copper indium sulfide (Pna2<sub>1</sub>), (010) slab, 11.6 Å film by HISS -> computed E<sub>g</sub> 2.27 eV [experimental value: bulk CuInS2 (I-42d): band gap = 1.5 eV (optical absorption and thermoreflectance)]
Mg2Ga2S2Se3 (P-3m1), sheet, 2 layers by HSE06+D3 -> computed E<sub>g</sub> (direct) 1.736 eV, m<sub>h</sub>* (harmonic average over directions) 0.375 m_e
ScZrSnC (P-3m1), neutral vacancy on the C sublattice (next to 6 Zr), 32-atom cell by r²SCAN+SOC -> N(E) within ~0.4 eV of E<sub>F</sub> 0.436 states/eV per atom
PtCu2 (P-3m1), (11-20) surface, 6.7 Å film by PET-OMat-S (machine-learned potential) -> surface formation energy 1.79 J m-2
Ag<sub>4</sub>Cd<sub>2</sub>SnPbTe<sub>8</sub> (Amm2) by r²SCAN -> average distance between Pb and its 4 nearest neighbours 2.903 angstrom
Pd<sub>9</sub>Al<sub>2</sub>Bi (P4/mmm) by HSE12s -> N(E) within ~0.4 eV of E<sub>F</sub> 0.390 states/eV per atom
HfTi3Mo2C4N2 (C2) by MACE-MPA-0 (machine-learned potential) (remark: doubtful: the cell and its end members may not have kept one structure) -> ΔH<sub>mix</sub> relative to Hf<sub>2</sub>MoC<sub>2</sub>N (Imm2) and Ti<sub>2</sub>MoC<sub>2</sub>N (Imm2) 12.52 meV atom⁻¹
LaRhPF (P4/nmm), neutral antisite La on the Rh sublattice, 32-atom cell, from the pure elements by r²SCAN+D3(BJ)-ATM+SOC (remark: doubtful: it includes the strain energy of another functional's geometry) -> energy of formation 2.90 eV
Ca<sub>2</sub>Pd<sub>4</sub>AgSb<sub>3</sub> (P-4m2), neutral antisite Pd on the Sb sublattice (4-fold site), 30-atom cell, from the pure elements by WC (remark: doubtful: it includes the strain energy of another functional's geometry) -> energy of formation 1.52 eV
ruthenium by PBEsol+DMFT -> long-time d-shell moment in the paramagnet (maximum over sites) 0.084 Bohr magnetons, maximum instantaneous local moment of a d shell 1.585 Bohr magnetons, effective mass enhancement 1.186
Sn6GaGe8C3 (P1), far pair by LAK -> N(E) within ~0.4 eV of E<sub>F</sub> 0.101 states/eV per atom
AgCuAl (P21/m), (100) surface, 8.2 Å film by r²SCAN -> work function 4.16 eV
SrPd<sub>2</sub>Ga (P6<sub>3</sub>/mmc), (10-10) slab, 3.8 Å film by GGA-PBEsol -> surface formation energy 1.31 J m-2
ordered Hf<sub>1.5</sub>Ti<sub>0.5</sub>Pd (P4mm) by GGA-PBEsol -> N(E) within ~0.4 eV of E<sub>F</sub> 0.696 states/eV per atom
ordered La<sub>2</sub>Br<sub>2.5</sub>Cl<sub>0.5</sub> (C2/m) by GGA-PBEsol (remark: without LO-TO splitting) -> highest-frequency Γ mode without LO–TO splitting 310 cm^-1
AuCu<sub>2</sub> (I4/mmm) by r²SCAN -> average volume per atom 13.5 Å3/atom
ZrTaCSn (P-3m1), (11-20) slab, 8.2 Å film by PET-OMAD-S (machine-learned potential) -> surface formation energy 2.15 J m-2
Cu3Ge (Pm-3m), (311) surface, 5.5 Å film by r²SCAN -> work function 4.49 eV [experimental value: Cu3Ge (ε1, orthorhombic, Pmmn): work function = 4.47 eV (film, epitaxial on c-plane sapphire, average, calibrated against HOPG, KPFM)]
germanium disulfide (P4<sub>2</sub>/nmc), Be dopant on a Ge site, 1 in 8 by LDA -> computed largest E<sub>g</sub> near the Fermi energy 1.004 eV, computed highest occupied to lowest unoccupied eigenvalue gap 0.000 eV [experimental value: undoped GeS2 (amorphous): optical gap = 3.07 eV (298 K, Tauc gap)]
W<sub>2</sub>O<sub>3</sub>I<sub>4</sub> (C2/m) by r²SCAN+rVV10 -> average volume per atom 25.8 Å3/atom
Ca<sub>2</sub>Ag (P-62m) by HSE -> N(E) within ~0.4 eV of E<sub>F</sub> 0.499 states/eV per atom
NiPtSe<sub>4</sub> (P1) by r²SCAN (remark: doubtful: it includes the strain energy of another functional's geometry) -> ΔH<sub>f</sub> -0.37 eV/atom
K<sub>7</sub>RbPd<sub>4</sub>S<sub>4</sub>Se<sub>4</sub> (P1) by GGA-PBEsol -> ΔH<sub>mix</sub> relative to Rb<sub>2</sub>PdSSe (Cm) and K<sub>2</sub>PdSSe (Cm) 1.145 meV atom⁻¹
ZrNi6Ge6 (P-31m), neutral Ge vacancy (site 2 of 3), 39-atom cell by GGA-PBEsol -> average outward displacement of the defect's nearest neighbors 0.045 angstrom, maximum host-atom displacement 0.098 angstrom
Ti4CO5 (C2/m), (100) surface, 12.2 Å film by LDA+U -> work function 3.50 eV
CaCdPH (P6<sub>3</sub>mc), (11-20) slab, 6.3 Å film by HSE -> computed E<sub>g</sub> 2.03 eV
L12 TaIr<sub>3</sub> by TM -> average volume per atom 14.7 Å3/atom [experimental value: volume = 14.67 Å³/atom (diffraction)]
HfTi<sub>2</sub>C<sub>2</sub>N (I4mm), (110) slab, 8.8 Å film by r²SCAN -> computed E<sub>g</sub> 0.00 eV
Nb<sub>2</sub>Al (I4/mcm), Zn dopant on an Al site, 1 in 16 by r²SCAN+SOC -> energy of substitution 0.52 eV
calcium selenite (P2<sub>1</sub>/c), P dopant on an O site (site 2 of 3), 1 in 24 by r²SCAN -> net spin magnetisation per cell 1 Bohr magnetons, highest spin moment of any atom 0.402 Bohr magnetons
CaAgGe<sub>2</sub>, (010) slab, about 8 Å thick (on the ordered crystal's own axes), with Au for the outermost Ag by LDA -> N(E) within ~0.2 eV of E<sub>F</sub> 0.448 states/eV per atom
Mg2ScZn9 (C2/m), neutral Sc-on-Mg antisite, 36-atom cell by GGA-PBEsol -> N(E) within ~0.4 eV of E<sub>F</sub> 0.351 states/eV per atom